Simulation summary

NaFeIr2O8 in C2/c, monoclinic | r2SCAN+U | cell volume per atom 11 Å^3/atom
CsScSe2 in R-3m, rhombohedral | DFT (r2SCAN) | cell volume per atom 29 Å^3/atom
VO in R-3m, rhombohedral | PBE+U | cell volume per atom 10 Å^3/atom [experiment: VO (Fm-3m): volume 8.57 Å³/atom (diffraction)]
Cs2Pb4O7 in P-3 | DFT (r2SCAN) | cell volume per atom 21 Å^3/atom
Lu2CoGaO6 in P21/c, monoclinic | r2SCAN+U | cell volume per atom 10 Å^3/atom
Sc3Pt4Si4 in Immm | DFT (r2SCAN) | cell volume per atom 16 Å^3/atom
V3HC2O2 in R-3m, rhombohedral | DFT-PBE | cell volume per atom 9 Å^3/atom
Nb2OsB2 in P4/mbm, tetragonal | DFT-PBE | cell volume per atom 12 Å^3/atom